PbSi [I4̄m2]
functional: GGA-PBE
density of electronic states g(E) within roughly 0.2 eV on either side of the Fermi level: 0.488 states/eV per atom
average electron speed at the Fermi level: 11.53 10⁵ m/s

LiAgIn₂S₄ [I4̄]
functional: PET-OMat-S (machine-learned potential)
second-order elastic constant C44: 24.36 GPa

w-BN [P6₃mc]
functional: GW (G0W0@PBE)
theoretical lowest direct bandgap: 10.25 eV
experiment: BN (hexagonal (layered), P63/mmc): smallest direct gap 6.42 eV (film, 300 K, photocurrent excitation spectroscopy)

InGa₂AlO₆ [Cm], uniaxial strain ε = +1% along [001]
functional: MACE-MPA-0 (machine-learned potential)
energy difference ΔE with respect to the unstrained lattice: 0.765 meV/atom
tension-positive uniaxial stress: 2.123 GPa